A sheet of MoReTe₄ was studied in WC, where its density of states N(E) averaged over approximately EF ± 0.2 eV equals 0.367 states/eV per atom. Within r²SCAN, orthorhombic In₂Au (No. 62) ((010) in-plane biaxial strain of -1%) (remark: doubtful) is found to have an energy relative to the unstrained structure of 1.830 meV/atom. monoclinic Ga₄CdSb₄Se (No. 8) was studied in r²SCAN, where its calculated smallest valence-to-conduction band gap at the same k-point equals 0.374 eV. orthorhombic Co₃SrO₄ (No. 65) was studied in MACE-MPA-0 (machine-learned potential), where its lowest zone-center optical phonon frequency (negative if imaginary) equals 44.32 cm^-1. tetragonal ZnRb₂GeSe₄ (No. 121) was studied in HSE, where its volume equals 29.1 Å³/atom. tetragonal HgCd₃S₃Se (No. 123) was studied in PET-MAD-S 1.6 (machine-learned potential), where its elastic constant C44 equals 31.62 GPa, its Hill-averaged Poisson ratio equals 0.313, its polycrystalline P-wave velocity equals 4.072 km/s, its aggregate shear-wave velocity VS equals 2.126 km/s and its θD from elastic constants equals 256.1 K. tetragonal Ru₂MoNb₃ (No. 123) (uniaxial strain ∥ [001]: -1.5%) was studied in MS0 (remark: doubtful: the k-mesh, or the interpolation on it, may be too coarse), where its density of states N(E) averaged over approximately EF ± 0.2 eV equals 0.704 states/eV per atom. Within PBEsol+DMFT, cubic Ga₄Mn (No. 229) (remark: not the ground state) is found to have a highest long-lived on-site d-electron moment in the paramagnetic (PM) phase of 0.684 μ_B, a largest instantaneous d-shell magnetic moment of 2.005 μ_B and a m*/m_band of 1.723. Within MACE-MPA-0 (machine-learned potential), orthorhombic FeMn₄Ge (No. 65) is found to have a bulk modulus of 187 GPa. orthorhombic Ti₄Bi₂NaCsO₁₂ (No. 38) ((001) in-plane biaxial strain of -1.5%) was studied in DD-RSH-CAM, where its calculated smallest valence-to-conduction band gap at the same k-point equals 5.267 eV. ZrGeO4 (I41/a) (-0.5% biaxial strain in the (001) plane) was studied in PET-OMat-S (machine-learned potential), where its volume equals 10.7 Å³/atom. Measurements on unstrained ZrGeO4 (I41/a) find a volume of 10.41 Å³/atom (diffraction). Within GGA-PBEsol, orthorhombic Cu₃Co (No. 63) (↑↑ spin arrangement) is found to have a density of states N(E) averaged over approximately EF ± 0.4 eV of 0.762 states/eV per atom, a spin polarization ratio near the Fermi energy of -53.74 % and a max. atomic spin moment ms of 1.464 μ_B.